Calculated properties

monoclinic CsSbS2 (P2_1/c), r2SCAN+rVV10 optimized structure by HSE06 with spin-orbit coupling => computed band gap 2.60 eV
cubic lanthanum oxide by LAK => computed band gap 3.78 eV; vs observed: La2O3 (C-form, Ia-3): optical gap = 5.6 eV (film, onset of strong absorption, UV absorption edge)
LiF (Fm-3m) by vdW-DF2 => formation energy -3.27 eV per atom; vs observed: formation enthalpy = -616 kJ/mol (298 K)
weissbergite (thallium antimony sulfide) by PBE+D3 (remark: of the electrons alone, at long wavelengths) => refractive index 3.34, birefringence 0.604
layered perovskite strontium orthotitanate by r2SCANh => electronic permittivity 4.30; vs observed: electronic permittivity = 4.5 (powder, infrared reflectivity fit)
alpha-PbAlO4B by r2SCAN0 => formation energy -2.57 eV per atom
Nb2CAs MAX phase by rev-vdW-DF2 => longitudinal speed of sound 6.91 km/s, transverse speed of sound 3.97 km/s, Debye temperature 537 K; vs observed: Debye temperature = 520 K (211 MAX phase, calorimetric)
triclinic K2Mo2O7 (potassium dimolybdate) (P-1) by PBE+D3 => volume 16.2 Å³ per atom; vs observed: volume = 15.79 Å³/atom (diffraction)
tetragonal In3Ru (P4_2/mnm) by HSE06 hybrid DFT => lattice constant a 7.008 Å, lattice constant c 7.269 Å; vs observed: a = 7.003, c = 7.247 Å (diffraction)
cubic cobalt(II,III) oxide by revPBE+D3 (remark: D3 may have made this false) => bulk modulus 210 GPa; vs observed: bulk modulus = 190.5 GPa (polycrystal, 295 K, resonant ultrasound spectroscopy)
spodumene (AlLiSi2O6) by revPBE => volume 10.3 Å³ per atom; vs observed: volume = 9.74 Å³/atom (diffraction)
cubic CoS2 (cobalt disulfide) (Pa-3) by r2SCAN+rVV10 => magnetic moment 0.33 μB per atom; vs observed: saturation moment per atom = 0.28 μB (pyrite)